crystal & symmetry & functional & remark & V/N [A^3/atom] & observed \\
\hline
NiCa2C2 & P-3m1, no. 164 & PET-OMat-S (machine-learned potential) & - & 17.4 & - \\
PtNiBaP3 & P21/c, no. 14 & PET-OMat-S (machine-learned potential) & - & 21.8 & - \\
WS2 & Pmn21, no. 31 & r2SCAN+D3(BJ) & - & 18.3 & WS2 (R3m): volume = 17.74 Å³/atom (diffraction) \\
ZrTiSe2S2 & P2/m & r2SCAN+D3(BJ) & - & 22.3 & - \\
Al5PtRh4 & P4/mmm, no. 123 & r2SCAN meta-GGA & - & 13.5 & - \\
GaZnFe4 & C2/m, no. 12 & r2SCAN meta-GGA & - & 12.2 & - \\
SiC & Cmc21, no. 36 & DFT (PBEsol) & - & 10.4 & volume = 10.35 Å³/atom (292 K, diffraction) \\
In3Ni3Lu2Y & Amm2, no. 38 & MACE-MPA-0 (machine-learned potential) & - & 19.8 & - \\
Cd2ZnBe2SSe4 & Cm, no. 8 & r2SCAN meta-GGA & - & 21.9 & - \\
PtTeSeS3 & P1, no. 1 & rVV10 & - & 23.2 & - \\
rock-salt SrO & - & WC & - & 16.9 & volume = 14.99 Å³/atom (diffraction) \\
NiLa3 & Pnma, no. 62 & PET-OMat-S (machine-learned potential) & - & 30.1 & - \\
In2MgP2 & P63/mmc, no. 194 & r2SCAN meta-GGA & - & 22.8 & - \\
AuAg7Hf & Imm2, no. 44 & DFT (PBEsol) & - & 17.1 & - \\
Be8SeO7 & P3m1 & r2SCAN meta-GGA & - & 8.0 & - \\
ZrSnS3 & Pnma, no. 62 & r2SCAN meta-GGA & - & 24.9 & volume = 23.63 Å³/atom (295 K, diffraction) \\
Be2SiCN4 & I-4 & PET-OMAD-S+D3(BJ) (machine-learned potential) & - & 7.1 & - \\
TiTa2HfSe8 & Cm, no. 8 & r2SCAN+D3(BJ) & - & 22.7 & - \\
Zn4Cd2SSe5 & Cm, no. 8 & Stillinger-Weber (force field) & - & 23.9 & - \\
CoTaP & Pnma, no. 62 & DFT (PBEsol) & - & 12.4 & - \\
TlFeO3 & R-3, no. 148 & r2SCAN meta-GGA & not the ground state & 14.6 & TlFeO3 (Pnma): volume = 11.28 Å³/atom (diffraction) \\
NiZrGe & Pnma, no. 62 & DFT (PBEsol) & - & 15.2 & - \\
Al2Pd3Ca & P6/mmm, no. 191 & HSEsol & - & 17.4 & - \\
OsRb2O2F4 & C2/m, no. 12 & DFT-LDA & - & 14.7 & - \\